According to HSEsol, LiBiBr6 (P312) has a calculated bandgap of 1.20 eV. According to hybrid DFT (HSE06), Li5BO4 (Pmmn) has a calculated bandgap of 7.31 eV. At the DFT (r2SCAN) level, LiBa2B5O10 (P21/m) shows a calculated bandgap of 5.52 eV. At the hybrid DFT (HSE06) level, Li4AgI5 (I-4) shows a calculated bandgap of 4.61 eV. At the DFT (r2SCAN) level, CaIr4Ga4 (I4/mmm) shows a calculated bandgap of 0.00 eV. According to hybrid DFT (HSE06), NbI2Br2 (Immm) has a calculated bandgap of 1.70 eV. At the hybrid DFT (HSE06) level, iron(III) oxyfluoride (Cm) shows a calculated bandgap of 3.56 eV. According to an optimally tuned hybrid with spin-orbit coupling, lead monoxide (P4/nmm) has a calculated bandgap of 2.43 eV. Experiment gives it a band gap of 1.94 eV (an indirect gap, at 300 K, by optical absorption, on a single crystal). According to HSEsol, BaSrO2 (I41/amd) has a calculated bandgap of 3.60 eV. At the DFT (PBE) level, GeIrTe (P2_1/c) shows a calculated bandgap of 0.65 eV. According to DFT (r2SCAN), BaCeW2N6 (Amm2) has a calculated bandgap of 0.25 eV. At the DFT (r2SCAN) level, Li5PrO4 (C2/m) (remark: 4f levels left out) shows a calculated bandgap of 4.35 eV. According to r2SCAN+U, Fe2SiO4F (C2/c) has a calculated bandgap of 0.41 eV. At the r2SCAN+U level, Ag2MnO3 (R-3m) shows a calculated bandgap of 0.00 eV. At the hybrid DFT (HSE06) level, TlThF5 (P-1) shows a calculated bandgap of 5.74 eV. According to hybrid DFT (HSE06), monoclinic germanium monophosphide has a calculated bandgap of 1.11 eV. Experimentally, it has a band gap of 0.9 eV.